DFT results

Q: What does LDA give for alpha-As?
A: The cell volume per atom is 20.4 Å³ per atom.
Measurements on As (R-3m) find a volume of 21.30 Å³/atom (4 K, diffraction).

Task: estimate the r2SCAN result for AgCNSe (space group Pnnm, orthorhombic).
Answer: cell volume per atom 22.3 Å³ per atom

Task: estimate the r2SCAN+SOC result for NbTa (space group P4/mmm, tetragonal).
Answer: cell volume per atom 18.0 Å³ per atom

Task: estimate the OFR2 result for beta-MnNi (+1% (001) biaxial strain).
Answer: cell volume per atom 12.0 Å³ per atom
Measurements on unstrained MnNi (Pm-3m) find a volume of 13.23 Å³/atom (diffraction).

Task: estimate the BEEF-vdW result for Sn8Si7C (space group R3m) (at 1 GPa).
Answer: cell volume per atom 26.3 Å³ per atom

Q: What does PBEsol give for Ga₅CoFe₄ (space group P4/mmm, tetragonal)?
A: The cell volume per atom is 11.6 Å³ per atom.

Task: estimate the CHGNet 0.3.0 (machine-learned potential) result for Co₈Mn₄VTa₃ (space group Pm3̄m, cubic) (+1% (111) biaxial strain).
Answer: cell volume per atom 12.8 Å³ per atom

Task: estimate the r2SCAN result for TaSb2PO10 (space group Fmmm) (at 8 GPa).
Answer: cell volume per atom 10.7 Å³ per atom

Task: estimate the PET-OMat-S (machine-learned potential) result for MoW7 (space group P4/mmm).
Answer: cell volume per atom 16.1 Å³ per atom

Task: estimate the PET-OMat-S (machine-learned potential) result for ScMgSi₆ (space group P4/mmm, tetragonal).
Answer: cell volume per atom 15.6 Å³ per atom

Q: What does PBEsol give for monoclinic Ni₃Se₄?
A: The cell volume per atom is 16.0 Å³ per atom.
In the lab, it shows a volume of 16.79 Å³/atom (diffraction).

Q: What does vdW-DF-C09 give for MoCaF₆ (space group Fm3̄m, cubic)?
A: The cell volume per atom is 18.5 Å³ per atom.

Q: What does PET-OMat-S (machine-learned potential) give for Cr₃Nb₃Ge₂ (space group R32, rhombohedral)?
A: The cell volume per atom is 14.7 Å³ per atom.

Q: What does PBEsol give for Ag₃Rb₂CsAs₂ (space group R3̄m, rhombohedral) (-1.5% (0001) biaxial strain)?
A: The cell volume per atom is 29.1 Å³ per atom.

Task: estimate the HSE06 result for Al₂Hg₃Se₆ (space group R3, rhombohedral).
Answer: cell volume per atom 28.0 Å³ per atom

Task: estimate the r2SCAN result for chalcopyrite AgAlSe2 (space group I-42d) (+1.6% uniaxial strain along [110]).
Answer: cell volume per atom 24.7 Å³ per atom
Measurements on unstrained AgAlSe2 (I-42d) find a volume of 23.83 Å³/atom (diffraction).

Task: estimate the HSE06 result for BaAsO3 (space group Fm-3m).
Answer: cell volume per atom 12.9 Å³ per atom

Task: estimate the PBEsol result for Al₂Ni₃Y (space group Cmmm, orthorhombic).
Answer: cell volume per atom 14.5 Å³ per atom

Q: What does r2SCAN give for W6Cu7 (space group R-3m)?
A: The cell volume per atom is 13.2 Å³ per atom.

Task: estimate the PBEsol result for Al₇Sb₅As₂ (space group R3m, rhombohedral) (+2% (0001) biaxial strain).
Answer: cell volume per atom 28.2 Å³ per atom

Task: estimate the PBEsol result for CrHfCa₃O₇ (space group I4mm, tetragonal).
Answer: cell volume per atom 12.5 Å³ per atom

Task: estimate the vdW-DF-C09 result for CuO₂F (space group C222₁, orthorhombic) (-2% (001) biaxial strain).
Answer: cell volume per atom 9.9 Å³ per atom

Q: What does MACE-MPA-0 (machine-learned potential) give for Ga3BiTe2 (space group I4/mmm)?
A: The cell volume per atom is 26.4 Å³ per atom.

Q: What does MACE-MPA-0+D3(BJ) (machine-learned potential) give for SiHBr₃ (space group P6₃, hexagonal)?
A: The cell volume per atom is 29.8 Å³ per atom.